The (11-20) surface plane of tin zirconium bromide SnZrBr6 (R-3) (17.1 Å thick layer) was studied in r²SCAN+D3(BJ)-ATM, where its valence band maximum below the vacuum level equals 6.81 eV. The (11-20) surface plane of manganese gold nitride Mn2AuN (R-3m) (4.3 Å thick layer) was studied in HSE06, where its electronic density of states near the Fermi level (within about 0.2 eV) equals 0.277 states/eV per atom, its DOS spin polarization near E_F equals 31.51 % and its largest atomic spin magnetic moment equals 3.658 μ_B. Within PBEsol, Sb substituting for V (12-fold site) in V5Se4 (I4/m) (1 in 15) is found to have a ΔE_sub of 3.31 eV. Within LDA, the gold copper germanide Au8CuGe2 (C2/m) is found to have an electronic density of states near the Fermi level (within about 0.4 eV) of 0.289 states/eV per atom. TiCoAl2 intermetallic (R-3m) was studied in r²SCAN, where its magnetic moment equals 0.48 μ_B/atom. Within PET-OMat-S (machine-learned potential), bismuth-site tin in Sc2PBi (P6_3/mmc) (1/8 substitution) is found to have a ΔE_sub of 0.02 eV. Within r²SCAN, a (10-10)-oriented β-NaN3 surface (6.3 Å thick layer) is found to have a surface formation energy of 0.40 J/m^2. Within BLYP, the (001) surface of VNiGe (P21/m) (6.7 Å film) (remark: doubtful: it includes the strain energy of another functional's geometry) is found to have a surface formation energy of 0.56 J/m^2. The (11-20) surface plane of SrMg2Zn2In2 intermetallic (R-3m) (4.6 Å thick layer) was studied in HSE06, where its vacuum work function equals 3.67 eV. The (11-20) surface plane of rhodium aluminum sulfide RhAl3S6 (R-3) (12.0 Å thick layer) was studied in r²SCAN, where its valence band maximum below the vacuum level equals 6.56 eV. CsYSnCl6 (P312) was studied in HSE06, where its calculated bandgap equals 4.81 eV. Within HSE06, tantalum-site tungsten (6-fold site) in ZrTa2 intermetallic (P6_3/mmc) (1/24 substitution) is found to have an electronic density of states near the Fermi level (within about 0.4 eV) of 1.246 states/eV per atom. Within PET-MAD-S 1.6 (machine-learned potential), Pt4PdAu intermetallic (P4/mmm) (remark: without LO-TO splitting) is found to have a highest optical phonon frequency at Γ of 188 cm^-1. Within HSE06, the (110) surface plane of cadmium zinc sulfide CdZnS2 (Pmc2_1) (6.8 Å thick layer) is found to have a surface formation energy of 0.36 J/m^2. Within HSE06, the nickel zinc nitride Ni6Zn2N (Fm-3m) is found to have an electronic density of states near the Fermi level (within about 0.2 eV) of 0.494 states/eV per atom. Within WC, the potassium sodium thallium oxide KNaTl2O2 (Cm) (remark: doubtful: it includes the strain energy of another functional's geometry) is found to have an E_f of -1.00 eV per atom. Within vdW-DF-cx, neutral antisite iron on the selenium sublattice in Rb2FeSe2O6 (R-3m) (44-atom supercell) (remark: doubtful: the moment doesn't fit the electron count, so bands are partly filled on this k-mesh) is found to have a net spin magnetization integrated over the cell of 21.89 μ_B and a largest atomic spin magnetic moment of 3.833 μ_B. BaSr2Fe2PbO9 (P-3m1) was studied in r²SCAN, where its electronic density of states near the Fermi level (within about 0.4 eV) equals 0.105 states/eV per atom, its DOS spin polarization near E_F equals 76.41 % and its largest atomic spin magnetic moment equals 3.444 μ_B. Neutral antisite scandium on the gold sublattice in Sc5Pd2Au intermetallic (I4/mcm) (32-atom simulation cell, with respect to the elemental phases) was studied in HSE06 (remark: doubtful: it includes the strain energy of another functional's geometry), where its ΔE_f equals 2.34 eV. Within AM05, Fe5B2 (Cmmm) (remark: doubtful: it includes the strain energy of another functional's geometry) is found to have an E_f of -0.25 eV per atom. Experiment gives bulk NbAs2 (C2/m) a band gap of 0 eV (a metal, no gap). The (100) surface plane of niobium arsenide NbAs2 (C2/m) (8.1 Å thick layer) was studied in HSE06, where its calculated bandgap equals 0.00 eV. Within PBEsol+DMFT, Ni4AgIn intermetallic (F-43m) (remark: not the ground state) is found to have a largest local d moment surviving at long times in the paramagnet of 0.175 μ_B and a max. instantaneous d moment of 1.003 μ_B. The neutral copper interstitial in magnesium molybdenum oxide MgMoO4 (Cmcm) (36-atom simulation cell, with respect to the elemental phases) was studied in PBEsol, where its ΔE_f equals 2.33 eV. Magnesium-site beryllium in antifluorite Mg2Ge (1/32 substitution) was studied in HSE06 (remark: doubtful: it includes the strain energy of another functional's geometry), where its ΔE_sub equals 1.58 eV. a (010)-oriented In5PAsSb3 surface (Imm2) (6.7 Å thick layer) was studied in r²SCAN, where its average nearest-neighbor distance equals 2.698 Å, its vertical distance between the film's topmost and bottommost nuclei equals 5.194 Å and its shortest interatomic distance equals 2.554 Å. The (001) surface of SrIrIn2 (Cmcm) (12.1 Å film) was studied in r²SCAN+SOC (remark: doubtful: it includes the strain energy of another functional's geometry), where its surface formation energy equals 0.94 J/m^2. Within r²SCAN, the neutral zirconium vacancy in zirconium titanium nitride ZrTi2N3 (P-3m1) (48-atom simulation cell, with respect to the elemental phases) is found to have a ΔE_f of 2.51 eV. Mn substituting for Ge in orthorhombic MgGeN2 (Pna21) (1 in 8) was studied in PBEsol, where its ΔE_sub equals 1.48 eV. The (101) surface plane of Ti5Ru4Pd intermetallic (P4/mmm) (9.0 Å thick layer) was studied in PBEsol, where its surface formation energy equals 2.85 J/m^2. The (010) surface plane of Ca6AgGa5 intermetallic (Cmmm) (7.7 Å thick layer) was studied in PET-OMat-S (machine-learned potential), where its surface formation energy equals 0.64 J/m^2. Fe4Si3Ge5 (C2) was studied in PBEsol, where its atomic volume equals 15.5 A^3/atom. Within SOGGA, gold-site indium in Sr3Au2 intermetallic (R-3) (1/12 substitution) (remark: doubtful: it includes the strain energy of another functional's geometry) is found to have a ΔE_sub of 0.87 eV.